Computed values

r2SCAN predicts that Be substituting for Si (site 1 of 2) in FeSi2 in Cmce (6.25% Be) has a lattice constant a of 9.746 Å, a lattice constant b of 7.707 Å, a lattice constant c of 7.766 Å, a mean distance from the doped site to its 9 nearest neighbours of 2.397 Å and a change in volume per atom of -0.509 %.

PBEsol gives Au-site vanadium in L10 CuAu (1 out of 16) a lattice constant a of 2.812 Å, a lattice constant c of 3.575 Å, a mean distance from the doped site to its 12 nearest neighbours of 2.689 Å and a change in volume per atom of -0.459 %.

r2SCAN gives Ta-site La (LaTa) in M-yttrium tantalate in C2/c (1 out of 8) a lattice constant a of 7.143 Å, a lattice constant b of 11.02 Å, a lattice constant c of 5.171 Å, a mean distance from the doped site to its 4 nearest neighbours of 2.297 Å and a change in volume per atom of 2.385 %.

r2SCAN gives Mg3Cd3S2Te4 in P1 a lattice constant a of 4.463 Å, a lattice constant b of 8.893 Å and a lattice constant c of 9.728 Å.

r²SCAN+D3(BJ) gives GaSH in P1 a lattice constant a of 3.576 Å, a lattice constant b of 3.576 Å and a lattice constant c of 10.17 Å.

r2SCAN gives Zn₄CdS₃Se₂ in I4̄m2 a lattice constant a of 3.939 Å, a lattice constant c of 28.15 Å, a density of 4.777 g/cm³, a mean distance to the nearest neighbour of 2.398 Å and a shortest distance between two atoms of 2.353 Å.

r²SCAN+D3(BJ) gives Mo₃NbS₄Se₄ in Cm a lattice constant a of 12.62 Å, a lattice constant b of 3.288 Å, a lattice constant c of 11.40 Å, a density of 5.869 g/cm³, a mean distance to the nearest neighbour of 2.455 Å and a β of the conventional cell of 99.17 °.

r2SCAN predicts that ZrPdSb in Pnma has a lattice constant a of 6.847 Å, a lattice constant b of 4.327 Å and a lattice constant c of 7.987 Å. As measured, it has a = 6.814, b = 4.289, c = 7.87 Å (diffraction, on the paper's own axes).

r2SCAN predicts that Nb3GaC2 in P63/mmc has a lattice constant a of 3.121 Å and a lattice constant c of 18.97 Å.

rVV10 gives PtMn₃S₈ in R3̄m a lattice constant a of 6.850 Å and a lattice constant c of 17.05 Å.

r2SCAN gives In-site Ag (AgIn) in In₂Ca in P6₃/mmc (25% Ag-doped) a lattice constant a of 4.893 Å, a lattice constant c of 7.535 Å, a mean distance from the doped site to its 10 nearest neighbours of 3.183 Å and a change in volume per atom of -3.956 %.

r2SCAN predicts that Cl-site S (SCl) in TaFr₂Cl₆ in Fm3̄m (1 out of 24) has a lattice constant a of 10.57 Å, a mean distance from the doped site to its nearest neighbour of 2.207 Å and a change in volume per atom of 0.463 %.